Formula; Space group; Case; experimental value; Method; Remark; Result
orthorhombic Ta2W3; Fmmm, no. 69; +1.2% biaxial strain in the (010) plane; -; PBEsol; -; "d_max from Ta to its first coordination shell 2.812 angstrom; lattice strain perpendicular to the (010) planes -1.333 %"
tetragonal CoPtCu; I4mm, no. 107; -; -; r²SCAN; -; V/N 13 Å3/atom
cubic Pb2TiSnO6; Fm-3m, no. 225; +2% uniaxial strain along [001]; -; CHGNet 0.3.0 (machine-learned potential); -; "strain energy 2.528 meV/atom; σ_uniaxial (tensile > 0) 3.248 GPa"
trigonal Ge5C; P3m1, no. 156; -; -; PBE; -; calculated VBM–CBM gap 0.0 eV
trigonal ScGe2SbTe5; P3m1, no. 156; -; -; r2SCAN+rVV10; -; hole conductivity effective mass (directional harmonic mean) 0.113 m_0
trigonal Y2InN3; P-3m1, no. 164; on the lattice of Sc2InN3; -; GW (G₀W₀@PBEsol); -; calculated direct gap E_g,dir 2.411 eV
tetragonal HfGeTi2O8; P422, no. 89; at 20 GPa; -; PBE; -; V/N 9 Å3/atom
trigonal GaAlN2; P3m1, no. 156; +1.6% biaxial strain in the (0001) plane, other dimensions held; -; PBEsol; -; "hole conductivity effective mass (directional harmonic mean) 0.681 m_0; strain energy 8.124 meV/atom; ⟨σ_∥⟩ (tension positive) 7.382 GPa"
trigonal Ho2O2Se; P-3m1, no. 164; -; a = 3.807, c = 6.766 Å (hexagonal La2O3 type); PBEsol; -; "unit-cell parameter a 3.782 angstrom; c-axis lattice parameter 6.766 angstrom; density 8.734 g cm⁻³; mean NN distance 2.392 angstrom"
rhombohedral ZnCdGaAl3O8; R3m, no. 160; +1.5% biaxial strain in the (0001) plane, other dimensions held; -; PBEsol; -; "mean NN distance 1.962 angstrom; shortest Ga–neighbor distance in the first coordination shell 1.992 angstrom; d_max from Ga to its first coordination shell 2.031 angstrom"
orthorhombic W2S3Te; Imm2, no. 44; +2.4% biaxial strain in the (010) plane, other dimensions held; -; MACE-MPA-0+D3(BJ) (machine-learned potential); -; "strain energy 15.95 meV/atom; ⟨σ_∥⟩ (tension positive) 5.159 GPa"
orthorhombic HfS2; Pca21, no. 29; -; -; PET-OMat-S (machine-learned potential); -; ΔE relative to P42/nmc -120.2 meV/atom
wurtzite GaN; -; +3% biaxial strain in the (11-20) plane, other dimensions held; -; PBEsol; -; lowest zone-centre optic mode frequency (negative when imaginary) 136.4 cm⁻¹
rhombohedral LuGaAl2O6; R3, no. 146; +1.2% biaxial strain in the (10-10) plane; -; PBE; -; "c-axis lattice parameter 13.95 angstrom; density 6.324 g cm⁻³; mean NN distance 1.934 angstrom; shortest Al–neighbor distance in the first coordination shell 1.870 angstrom; d_max from Al to its first coordination shell 2.052 angstrom; lattice strain perpendicular to the (10-10) planes -0.862 %"
tetragonal LaYAl2O6; P4/mmm, no. 123; -; -; r²SCAN; doubtful; hole conductivity effective mass (directional harmonic mean) 0.865 m_0
triclinic Ba2Si3Ge; P-1, no. 2; -; -; SevenNet-0 (machine-learned potential); -; heat of formation -0.4 eV per atom
TeO2; -; ultrathin sheet; -; PBE; -; EA 3.5 eV
BiSb3S6; -; ultrathin sheet; -; LAK; doubtful; ionisation energy 6.3 eV
NiO; R-3m; -1% uniaxial strain along [11-20]; unstrained NiO (rocksalt, Fm-3m): hole mass = 6 m_e; PBEsol; doubtful; hole conductivity effective mass (directional harmonic mean) 0.889 m_0
rhombohedral Ba2SbTaS6; R-3, no. 148; -; -; PET-OMat-S (machine-learned potential); -; heat of formation -1.2 eV per atom
hexagonal NiPt; P-6m2, no. 187; -; NiPt (disordered, Fm-3m): saturation moment per atom = 0.25 μB (disordered, vibrating sample magnetometer); PBE; -; net magnetic moment μ 0.5 μB/atom
CaMnBi2; P4/nmm; -; volume = 28.05 Å³/atom (diffraction); PBE; not the ground state; V/N 27 Å3/atom
tetragonal Hf2Au; I4/mmm, no. 139; +4.5% biaxial strain in the (001) plane; -; r²SCAN; -; "density of electronic states g(E) within roughly 0.2 eV on either side of the Fermi level 0.600 states/eV per atom; mean magnitude of the group velocity on the Fermi surface 3.719 10⁵ m/s; strain energy 37.52 meV/atom; ⟨σ_∥⟩ (tension positive) 6.000 GPa"
tetragonal LaSi2TaO8; I-4m2, no. 119; at 2.5 GPa; -; r²SCAN; -; lowest zone-centre optic mode frequency (negative when imaginary) 80.45 cm⁻¹